First-principles data

(112̄0) wurtzite BP surface [P6₃mc, #186], 7.9 Å film
functional: LDA
VBM depth below vacuum: 5.81 eV

Bi₃SbSe₃Te₃, two-dimensional crystal
functional: GGA-PBE
VBM depth below vacuum: 5.28 eV

CuPt-ordered GaInAs2 [R3m], (11-20) surface, 4.2 Å film
functional: r²SCAN
VBM depth below vacuum: 5.43 eV

alpha-Ga2O3 [R-3c], (0001) surface, 4.5 Å film
functional: HSE06@PBE
VBM depth below vacuum: 7.33 eV

(101̄0) wurtzite CdSe surface, 11.4 Å film
functional: HSE06@PBE
VBM depth below vacuum: 6.27 eV
lab value: CdSe (P63mc): ionisation energy = 6.62 eV (photoemission)

KSr2AsI2 [P-6m2], (11-20) surface, 4.5 Å film
functional: GGA-PBEsol
VBM depth below vacuum: 3.55 eV

ordered BiSbSe₀.₅Te₂.₅, two-dimensional crystal
functional: HSE
remark: doubtful
VBM depth below vacuum: 5.50 eV

(001) NSeTa surface [P2₁/c, #14], 8.4 Å film
functional: r²SCAN+rVV10
VBM depth below vacuum: 5.83 eV

(112̄0) ordered Sn₀.₂Ge₀.₈S₀.₂Te₀.₈ surface [R3m, #160], 4.2 Å film
functional: r²SCAN
VBM depth below vacuum: 4.71 eV

α-PbO2-type SnO2 [Pbcn], (001) surface, 5.3 Å film
functional: LDA
VBM depth below vacuum: 7.60 eV
lab value: SnO2 (rutile, P42/mnm): ionisation energy = 8.5 eV

(112̄0) ordered Ga₀.₅Al₀.₅N surface [P3m1, #156], 6.3 Å film
functional: GGA-PBE
VBM depth below vacuum: 5.82 eV

(110) ordered Al₀.₅In₀.₅N surface [P4/mmm, #123], 8.8 Å film
functional: HSE06@PBE
VBM depth below vacuum: 4.49 eV

ordered MoSSe₀.₅Te₀.₅ [Pm, #6], two-dimensional crystal, 1 layer
functional: HSE06@PBE
remark: doubtful
VBM depth below vacuum: 5.02 eV

(112̄0) N₂SiZn surface [P3m1, #156], 6.1 Å film
functional: HSE06@PBE
VBM depth below vacuum: 6.39 eV

(112̄0) CdF₄Sr surface [R3̄m, #166], 5.9 Å film
functional: GGA-PBEsol
VBM depth below vacuum: 6.51 eV

(112̄0) GaIn₂P₂Sb surface [P3m1, #156], 6.4 Å film
functional: GGA-PBE
VBM depth below vacuum: 5.02 eV

ZnSnPAs [Cc], (010) surface, 8.2 Å film
functional: GGA-PBE
VBM depth below vacuum: 5.04 eV

AgCuGa2O4 [P-6m2], (11-20) surface, 7.5 Å film
functional: SCAN
VBM depth below vacuum: 4.77 eV

Al₂O₃, (0001) slab, about 9 Å thick, with Sc for the outermost Al
functional: AM05
VBM depth below vacuum: 2.67 eV

Bi₂SbScSe₂Te₄ [Pm, #6], two-dimensional crystal, 2 layers
functional: LDA
remark: doubtful
VBM depth below vacuum: 5.20 eV

chalcopyrite CuInS2 [I-42d], (110) surface, 5.8 Å film
functional: HSE03
VBM depth below vacuum: 5.80 eV
lab value: CuInS2 (I-42d): ionisation energy = 5.05 eV

C [Fd-3m], (111) surface, 12.3 Å film, hydrogen-capped
functional: HSE06@PBE
VBM depth below vacuum: 4.10 eV

(112̄0) hexagonal CdTe surface, 7.0 Å film
functional: PBEsol+D3(BJ)
VBM depth below vacuum: 5.47 eV
lab value: CdTe (phase not stated): ionisation energy = 5.78 eV (photothreshold)

ordered W₀.₅Mo₀.₅S₂ [Pmma, #51], two-dimensional crystal, 1 layer
functional: PBE+D3(BJ)
VBM depth below vacuum: 5.78 eV